{"formula": "zinc-blende GaP", "sg": "F-43m", "case": "+1.5% shear strain between [110] and [001]", "xc": "HSE06@PBE", "calculated E_g (direct) [eV]": 2.732, "observed": "unstrained GaP (zincblende, F-43m): smallest direct gap 2.78 eV (300 K, at zone centre)"}
{"formula": "orthorhombic BaPbZr2O6", "sg": "Pmm2", "case": "(100) in-plane biaxial strain of -1.5%", "xc": "r²SCAN", "calculated E_g (direct) [eV]": 4.152}
{"formula": "beta-Si3N4", "sg": "P63/m", "case": "initial space group P63/m", "xc": "vdW-DF-cx", "calculated E_g (direct) [eV]": 4.394, "observed": "Si3N4 (cubic spinel, Fd-3m): band gap 4.8 eV (powder, soft X-ray absorption and emission spectroscopy)"}
{"formula": "trigonal InAlN2", "sg": "P3m1", "case": "[1-100], [0001] shear strain component = +2.4%", "xc": "HSE06@PBE", "calculated E_g (direct) [eV]": 1.233, "observed": "Al0.5In0.5N (alloy, wurtzite, P63mc): optical gap 2.56 eV (film, sputtered on sapphire, degenerate n-type 10^20-10^21 cm-3, Burstein-Moss shifted)"}
{"formula": "monoclinic WMoO6", "sg": "P21", "xc": "HSE06@PBE", "calculated E_g (direct) [eV]": 3.071}
{"formula": "tetragonal HfSiO4", "sg": "I-4m2", "xc": "GW (G0W0@PBE)", "calculated E_g (direct) [eV]": 6.239}
{"formula": "rhombohedral GaZnInO4", "sg": "R3m", "xc": "B3LYP", "calculated E_g (direct) [eV]": 3.292, "observed": "GaZnInO4 (R-3m): band gap 3.5 eV (single crystal)"}
{"formula": "tetragonal PbSnO3", "sg": "P4mm", "xc": "PBE0", "calculated E_g (direct) [eV]": 4.870, "observed": "PbSnO3 (Fd-3m): band gap 2.8 eV (powder, UV-vis diffuse reflectance)"}
{"formula": "trigonal ZrSnS3Se", "sg": "P3m1", "case": "fixed TiSnS3Se cell", "xc": "r²SCAN", "calculated E_g (direct) [eV]": 1.108}
{"formula": "YCl3", "sg": "P63/m", "case": "-2.4% uniaxial strain along [0001], other dimensions held", "xc": "r²SCAN", "calculated E_g (direct) [eV]": 4.395}
{"formula": "monoclinic Ge5SnN8", "sg": "Pm", "case": "(100) in-plane biaxial strain of -0.5%", "xc": "r²SCAN", "calculated E_g (direct) [eV]": 2.095}
{"formula": "rutile-type CaBr2", "case": "+1% [110] uniaxial strain", "xc": "GGA-PBEsol", "calculated E_g (direct) [eV]": 4.341}
{"formula": "orthorhombic RbKCu2O4", "sg": "Amm2", "case": "(001) in-plane biaxial strain of +1.6%", "xc": "GGA-PBE", "calculated E_g (direct) [eV]": 1.272}
{"formula": "trigonal GeSi5", "sg": "P3m1", "xc": "PBE0@PBE", "calculated E_g (direct) [eV]": 2.620}
{"formula": "tetragonal Sr2AlTaO6", "sg": "P4/mmm", "case": "under 8 GPa", "xc": "HSE06@PBE", "calculated E_g (direct) [eV]": 3.476}
{"formula": "rhombohedral In2GaAl2N5", "sg": "R3m", "case": "(0001) in-plane biaxial strain of -1.2%", "xc": "GGA-PBEsol", "calculated E_g (direct) [eV]": 0.672}